Simulation summary

r2SCAN+rVV10 gives NiZr6Br15 (Im-3m) a V/N of 27.6 Å^3/atom. r²SCAN predicts that SrCu2In2 (C2/m) has a V/N of 22.6 Å^3/atom. r²SCAN predicts that Zr6Fe2N (P21/c) has a V/N of 18.3 Å^3/atom. r²SCAN gives CaMg2MoN4 (Pmn21) a V/N of 13.9 Å^3/atom. r²SCAN predicts that Ba2YF8 (C2/m) has a V/N of 15.2 Å^3/atom. r²SCAN predicts that ScNi5Al2 (I4/mmm) has a V/N of 12.1 Å^3/atom. r²SCAN predicts that CaIr2Zn5 (Immm) has a V/N of 18.0 Å^3/atom. r2SCAN+rVV10 gives Rb3TlCe3Se8 (R-3m) a V/N of 33.4 Å^3/atom. r²SCAN predicts that NiPd2Cu (P4/mmm) has a V/N of 13.1 Å^3/atom. r²SCAN predicts that WMnIr6 (P4/mmm) has a V/N of 14.3 Å^3/atom. r2SCAN+rVV10 predicts that AgAtCl5 (P-1) has a V/N of 33.0 Å^3/atom. r²SCAN predicts that SrGeF6 (Fm-3m) has a V/N of 18.6 Å^3/atom. r²SCAN predicts that CrPd12Cu6 (R-3) has a V/N of 13.9 Å^3/atom. r²SCAN predicts that Li8Sb2Po (Immm) has a V/N of 19.7 Å^3/atom. r²SCAN gives Ni5AuZn4 (P4/mmm) a V/N of 12.0 Å^3/atom. r2SCAN+rVV10 gives Bi2Sb3 (Cm) a V/N of 32.7 Å^3/atom. r²SCAN gives Cr5Si3B (P63/mcm) a V/N of 11.1 Å^3/atom. r²SCAN gives Ba2Sc2Sn2O (I4/mmm) a V/N of 27.8 Å^3/atom. r²SCAN predicts that Tm3Ru (Pnma) has a V/N of 24.9 Å^3/atom. r2SCAN+rVV10 gives Sr6BiSe4 (Cmcm) a V/N of 33.3 Å^3/atom. r²SCAN predicts that Cs2PdF4 (P4/mmm) has a V/N of 24.6 Å^3/atom. r2SCAN+rVV10 gives LaEuSe2 (R-3m) a V/N of 27.9 Å^3/atom. r2SCAN+U+rVV10 predicts that RbMgTiBr6 (C2/c) has a V/N of 33.4 Å^3/atom. r²SCAN gives Ta3Pd (Cmmm) a V/N of 17.1 Å^3/atom. r²SCAN gives Pd4Ag3 (I4/mmm) a V/N of 15.8 Å^3/atom. r²SCAN predicts that Nb9Ni4Si (I4/mcm) has a V/N of 15.4 Å^3/atom. r2SCAN+U predicts that Cs2PuF6 (P-3m1) has a V/N of 20.8 Å^3/atom. r²SCAN predicts that Lu3Pt4 (R-3) has a V/N of 19.3 Å^3/atom. r²SCAN gives CuAg8In2 (C2/m) a V/N of 17.7 Å^3/atom. r²SCAN predicts that CdPa2NpO8 (I-4m2) has a V/N of 13.0 Å^3/atom. r2SCAN+rVV10 predicts that Na3InSb2 (P21/c) has a V/N of 28.1 Å^3/atom. Measurements on Na3InSb2 (P21/c) find a volume of 28.38 Å³/atom (diffraction). r²SCAN gives Ti2Pd8Ge (Immm) a V/N of 15.3 Å^3/atom.